Simulation summary

compound, space group, method, remark, mean atomic volume [Å³/atom], experiment
HfZrTiSe₆, "R3, rhombohedral", PBE+D3(BJ), -, 23.0, -
TaNb2Co8Al, Cm, GGA-PBE, -, 12.3, -
Mg₅ZnO₆, "C2/m, monoclinic", GGA-PBE, -, 9.7, -
ScIn2AlN4, Cmmm, PET-OMat-S (machine-learned potential), -, 11.7, -
Co₅Ge₂Si₃, "P4/mmm, tetragonal", GGA-PBEsol, -, 11.0, -
InGa₃Se₄, "Cm, monoclinic", PET-MAD-S 1.6+D3(BJ) (machine-learned potential), -, 25.7, -
PtAl, "P4/mmm, tetragonal", PET-OMat-S (machine-learned potential), -, 14.8, -
Hf3Si3N8, C2, PET-MAD-S 1.6 (machine-learned potential), -, 11.6, -
Mo₃IrO₈, "P2/m, monoclinic", r²SCAN, -, 11.2, -
diamond cubic Si, -, GGA-PBE, -, 20.5, "volume = 20.02 Å³/atom (298 K, diffraction)"
Mo3CoB3, Cmcm, GGA-PBEsol, -, 10.1, -
Sr2ZrRuO6, C2/m, LDA, doubtful, 12.3, -
RuIr2NiSi8, Pmmm, PET-OMat-S (machine-learned potential), -, 15.0, -
In₃Ga₉TeSe₂S₉, "P31m, trigonal", PBE+D3(BJ), -, 24.0, -
1T-NiTe₂, -, GGA-PBEsol, -, 22.4, volume = 22.94 Å³/atom (diffraction)
Ta₂NbSi₆, "C222, orthorhombic", GGA-PBE, -, 14.7, -